Li₄CdO₃ (#166) | r²SCAN | B_0 102 GPa
Y5Ir3 (P63/mcm) | r²SCAN | B_0 88 GPa
InSiAs (#44) | r2SCAN+rVV10 | B_0 68 GPa
SC16 gallium(III) arsenide | r²SCAN | B_0 68 GPa; vs experiment: GaAs (F-43m): bulk modulus 75.5 GPa
KLiBeO₂ (#15) | r²SCAN | B_0 87 GPa
Y₅Ni₂Bi (#140) | r²SCAN | B_0 63 GPa
CaAlSi₂ (#164) | r²SCAN | B_0 64 GPa
copper germanide (Cu₃Ge) (#194) | r²SCAN | B_0 145 GPa
V₈Mn₂Fe (#12) | r²SCAN | B_0 129 GPa
BaY₂NiO₅ (#71) | r2SCAN+U | B_0 144 GPa
Ca4PtO6 (R-3c) | r²SCAN | B_0 120 GPa
Ti₅VC₆ (#12) | r²SCAN | B_0 273 GPa
CaAl4O7 (C2/c) | r²SCAN | B_0 123 GPa; vs experiment: bulk modulus 123 GPa (single crystal, high-pressure synchrotron single-crystal X-ray diffraction)
In5As3S3 (Pmm2) | r2SCAN+rVV10 | B_0 37 GPa
Sr₃Pd₄As₄ (#47) | r2SCAN+rVV10 | B_0 85 GPa
As₂TeSe₂ (#14) | r²SCAN | B_0 14 GPa